Simulation summary

Al2SeS, atomically thin sheet; GGA-PBE (remark: without LO-TO splitting); ω_max(Γ): 466 1/cm
orthorhombic MnCuCl4 (Cmmm); PET-OMat-S (machine-learned potential) (remark: doubtful: it relaxed to a cell whose proportions differ from the given one's by over 8%; without LO-TO splitting); ω_max(Γ): 292 1/cm
tetragonal BFO; rev-vdW-DF2; lattice parameter along the a axis: 3.715 Å; c-axis length: 4.749 Å; mass density: 7.927 g/cm3; ⟨dNN⟩: 1.995 Å; shortest center-to-vertex distance in the Fe coordination polyhedron: 1.854 Å; maximum first-shell Fe–neighbour separation r_max: 1.969 Å; vs observed: BiFeO3 (R3c): density 8.39 g/cm³ (polycrystal, X-ray)
trigonal Mo2Se3Te (P3m1), -1.2% strain applied along the [11-20] axis; PBE+D3(BJ); lattice parameter along the a axis: 3.327 Å; c-axis length: 12.99 Å; mass density: 7.473 g/cm3; ⟨dNN⟩: 2.557 Å; shortest center-to-vertex distance in the Mo coordination polyhedron: 2.522 Å; maximum first-shell Mo–neighbour separation r_max: 2.707 Å
monoclinic Ge4SSeTe2 (Pm), biaxially strained by -1.6% in the (001) plane; SCAN; calculated bandgap: 0.15 eV
orthorhombic VNbN2 (Pmm2), biaxially strained by +1.6% in the (001) plane; r²SCAN; cell volume per atom: 10.0 Å³ per atom
In3PAs2 (P3m1); GGA-PBE (remark: doubtful); C44: 22.92 GPa; Voigt-Reuss-Hill Poisson ratio ν_VRH: 0.296; empirical-model Hv: 3.713 GPa; polycrystalline longitudinal sound velocity: 4.077 km/s; polycrystalline shear wave velocity: 2.196 km/s; Debye temperature ΘD from the average sound velocity: 238.9 K
monoclinic Mo4S3Se3Te2 (Pm); PBE+D3(BJ); lattice parameter along the a axis: 5.668 Å; lattice parameter b: 3.282 Å; c-axis length: 12.77 Å; mass density: 6.797 g/cm3; ⟨dNN⟩: 2.485 Å; lattice parameter β (conventional cell): 90.65 °
cubic calcium difluoride (Fm-3m); r²SCAN; lattice parameter along the a axis: 5.439 Å; mass density: 3.223 g/cm3; ⟨dNN⟩: 2.355 Å; vs observed: a = 5.45 Å, density 3.2 g/cm³ (fluorite)
hexagonal CuLi2RbS2 (P-6m2); GGA-PBE (remark: doubtful); density of states within about 0.2 eV of the Fermi energy: 0.068 states/eV per atom
orthorhombic lead titanium oxide (Amm2); PET-OMat-S (machine-learned potential); cell volume per atom: 13.1 Å³ per atom; vs observed: PbTiO3 (P4mm): volume 12.66 Å³/atom (90 K, diffraction)
hexagonal MoTaS4 (P-6m2), biaxially strained by +3% in the (0001) plane; PBE+D3(BJ); out-of-plane strain ε⊥ for the (0001) orientation: -0.677 %
rhombohedral silver tantalate (R-3c), +0.75% strain applied along the [0001] axis; LDA (VWN); calculated bandgap: 1.69 eV
hexagonal Mo3WS8 (P-6m2); GFN1-xTB (tight binding) (remark: doubtful: it relaxed to a cell whose proportions differ from the given one's by over 8%; without LO-TO splitting); ω_max(Γ): 443 1/cm
A15 V3Ge (Pm-3n), +1% strain applied along the [111] axis; TPSS; calculated bandgap: 0.00 eV; vs observed: unstrained V3Ge (Pm-3n): band gap 0 eV (a metal, no gap)
VSn2Se6 (P-3m1), +1.12% shear strain between [1-100] and [0001]; PBE+D3(BJ); ⟨dNN⟩: 2.653 Å; shortest center-to-vertex distance in the Se coordination polyhedron: 2.556 Å; maximum first-shell Se–neighbour separation r_max: 2.707 Å
B2 MnNi (Pm-3m); DFT-LDA; cell volume per atom: 11.3 Å³ per atom; vs observed: volume 13.23 Å³/atom (diffraction)
calcite-type nitrate of soda, -0.5% strain applied along the [11-20] axis; GGA-PBEsol; cell volume per atom: 12.4 Å³ per atom; vs observed: unstrained NaNO3 (R-3c): volume 12.50 Å³/atom (diffraction)
orthorhombic lanthanum scandium oxide, biaxially strained by -2.4% in the (001) plane; GGA-PBE; lattice parameter along the a axis: 5.698 Å; lattice parameter b: 7.950 Å; c-axis length: 5.808 Å; mass density: 5.854 g/cm3; ⟨dNN⟩: 2.152 Å; shortest center-to-vertex distance in the La coordination polyhedron: 2.389 Å; vs observed: LaScO3 (Pnma): a = 5.794, b = 8.095, c = 5.678 Å (295 K, on the paper's own axes); unstrained LaScO3 (perovskite, Pnma): density 5.786 g/cm³ (from unit-cell volume)
VWN2 (Pmm2), -2.4% uniaxial strain along [001]; PBE+rVV10L; cell volume per atom: 9.3 Å³ per atom
quartz (silicon dioxide) (P3221), biaxially strained by -0.75% in the (11-20) plane; non-SCC DFTB (tight binding); E(ε) − E(0): 0.340 meV per atom; avg. in-plane stress (+ = tension): -0.571 GPa
trigonal WNbS3Se (P3m1), under biaxial strain of +2.4% in the (0001) plane, other dimensions fixed; GFN1-xTB (tight binding); calculated bandgap: 0.00 eV
rhombohedral GaAlO3 (R3c), biaxially strained by -1% in the (11-20) plane; GGA-PBEsol; lowest optical-branch frequency at the BZ center (negative for an imaginary mode): 192.8 1/cm; ⟨ε∞⟩: 3.779; direction-averaged n(0): 1.944
trigonal ZnPbS2 (P3m1); GGA-PBE; calculated Eg (direct): 1.556 eV
tetragonal LN (P4/mbm); GGA-PBE; cell volume per atom: 11.5 Å³ per atom; vs observed: LiNbO3 (R3c): volume 10.62 Å³/atom (293 K, diffraction)
Ag (Fm-3m); GFN1-xTB (tight binding); polycrystalline longitudinal sound velocity: 3.901 km/s; polycrystalline shear wave velocity: 1.586 km/s; Debye temperature ΘD from the average sound velocity: 200.6 K; vs observed: longitudinal speed of sound 3.65 km/s (isotropic), transverse speed of sound 1590 m/s (from measured elastic properties), Debye temperature 226 K (from elastic constants, T to 0 K)
hexagonal nickel monoboride (P63/mmc), biaxially strained by +3% in the (0001) plane; r²SCAN; lowest optical-branch frequency at the BZ center (negative for an imaginary mode): 190.4 1/cm
orthorhombic VNb3O8 (Cmmm), +2.4% strain applied along the [001] axis; GGA-PBEsol; total magnetic moment per atom: 0.28 μB per atom
trigonal Nb4BPO2 (P-3m1); GGA-PBE; mass density: 7.224 g/cm3; ⟨dNN⟩: 2.302 Å; lattice parameter along the a axis: 3.122 Å; c-axis length: 12.13 Å; mean distance between the oxygen site and the 6 closest atoms: 2.348 Å
orthorhombic SnTiPb2O6 (Amm2); TPSS (remark: doubtful: it includes the strain energy of another functional's geometry); E_form: -1.95 eV/atom
orthorhombic Ge3SiO8 (Cmmm), biaxially strained by +1% in the (100) plane; GGA-PBE; maximum first-shell O–neighbour separation r_max: 1.975 Å; out-of-plane strain ε⊥ for the (100) orientation: -0.322 %
monoclinic AlGaInN3 (Cm), biaxially strained by +2.4% in the (010) plane; GGA-PBE; reciprocal of the direction-averaged inverse hole effective mass: 0.384 mₑ; E(ε) − E(0): 14.11 meV per atom; avg. in-plane stress (+ = tension): 7.400 GPa